Crystal & Space group & Case & Theory & Remark & Result & expt. \\
\hline
ferroelectric LiNbO3 & R3c & (11-20) surface, 10.3 Å film & PBE0@PBE & - & calculated E$_{gap}$ 5.75 eV & LiNbO3 (R3c): optical gap = 3.95 eV (taking the gap as indirect, at an unstated temperature, by optical absorption, on a near-stoichiometric single crystal) \\
Zr & Fm-3m & (001) surface, 11.3 Å film & PBE & - & mean nearest-neighbor separation 3.104 Å; geometric slab thickness excluding atomic radii 8.790 Å; minimum nearest-neighbour distance 3.079 Å & - \\
BiSc$_3$Se$_2$Te$_2$S$_2$ & - & sheet & LDA & doubtful & EA 5.27 eV & - \\
InAlSeTe & Pm & - & PET-OMat-S+D3(BJ) (machine-learned potential) & - & average volume per atom 29.5 Å³/atom & - \\